Simulation summary

| Compound | Space group | System | experiment | Functional | Result |
|---|---|---|---|---|---|
| Fe3Si | Fm-3m | - | saturation moment per atom 1.2 μB (saturation magnetization) | WC | magnetization M 1.1 μB per atom |
| C1 N2 Nb1 Zr2 | No. 8 | Cm site ordering, fraction of unlike pairs = 44% | - | DFT-PBEsol | mass density 6.980 g cm⁻³; average distance from each atom to its closest neighbor 2.159 Å; cell length a 10.59 Å; unit cell dimension b 6.045 Å; cell parameter along the c axis 5.423 Å; conventional-cell β 120.2 deg |
| Ge3 V1 | No. 223 | under uniaxial strain of +1.6% in the [111] direction | - | SCAN | average DOS within approximately ±0.2 eV of the Fermi level 0.516 states/eV per atom; spin polarization near the Fermi level -6.07 %; highest spin magnetic moment among all atomic sites 1.844 Bohr magnetons |
| SnSi9C2 | Cm | -2% uniaxial strain along [010] | - | DFT (LDA) | volume 17 A^3/atom |